Calculated properties

Formula, Space group, Case, Method, Remark, Result, experiment
HfTiNbTe6, Cm, -, r2SCAN+rVV10, -, theoretical band gap 0.00 eV, -
Ti2Si(100) surface, I4/mcm, 12.2 Å thick film, DFT-HSE06, doubtful: it includes the strain energy of another functional's geometry, surface energy 2.95 J/m2, -
PdGeTe, P213, "neutral Pd-on-Ge antisite, 24-atom cell, from the pure elements", r2SCAN+SOC, doubtful: it includes the strain energy of another functional's geometry, formation energy 0.91 eV, -
RuFeCoGa, F-43m, "Al_{Co} center, sublattice concentration 1/8", BEEF-vdW, -, density of states within about 0.4 eV of the Fermi level 0.564 states/eV per atom; spin polarisation near the Fermi level 2.04 %; net spin moment of the cell 34.4 μB; largest spin moment on one atom 2.863 μB, -
Au5Cu4Ge, P4/mmm, -, DFT-PBEsol, -, lowest optical phonon at the zone centre (negative if imaginary) 34.81 cm⁻¹, -
SrCaSSe, R3m, -, r2SCAN+D3(BJ)-ATM, -, theoretical widest gap near the Fermi level 2.599 eV; theoretical gap between filled and empty levels 2.599 eV, -
Y4ScCu5, P4/mmm, "(110) surface, 7.2 Å film", DFT-PBEsol, -, surface energy 1.27 J/m2, -
Hf4ZrTiN6, P-1, "Cl_{N} center (next to 6 Hf), sublattice concentration 1/12", DFT-PBEsol, -, density of states within about 0.4 eV of the Fermi level 0.346 states/eV per atom, -
KNaSn2Cl6, R3, "V_{Sn}⁰ center (3-fold site), 30-atom simulation cell", HISS, -, theoretical widest gap near the Fermi level 2.847 eV; theoretical gap between filled and empty levels 2.847 eV, -
In3Al3P4As2, P3m1, "N_{P} center (site 4 of 4), sublattice concentration 1/12", DFT-r2SCAN, -, lattice constant a 4.029 Å; lattice constant c 19.77 Å; mean distance from the doped site to its 4 nearest neighbours 2.153 Å; change in volume per atom -2.929 %, -
LaZnPS(11-20) surface, R-3m, 8.6 Å thick film, MACE-MPA-0 (machine-learned potential), -, surface energy 0.59 J/m2, -
Nb5Pd2, I4/mmm, "(100) surface, 8.2 Å film", DFT-r2SCAN, -, work function 3.82 eV, -
monoclinic Ba2BiTaO6, -, "Cs_{Ba} center, sublattice concentration 1/6", DFT-HSE06, -, theoretical widest gap near the Fermi level 3.781 eV; theoretical gap between filled and empty levels 0.000 eV, "Ba2BiTaO6 (R-3): band gap 3.2 eV (film, 40 nm, optical absorption)"
Ba2CaNbO6, C2/m, -, MACE-MPA-0 (machine-learned potential), -, lowest optical phonon at the zone centre (negative if imaginary) 22.35 cm⁻¹, -
ZrNb3N4, P-6m2, -, DFT-PBEsol, -, volume 10.7 Å³/atom, -
AgCd2GaS4, Pmn21, -, PBE0, -, theoretical widest gap near the Fermi level 2.885 eV; theoretical gap between filled and empty levels 2.885 eV, band gap 2.15 eV (300 K)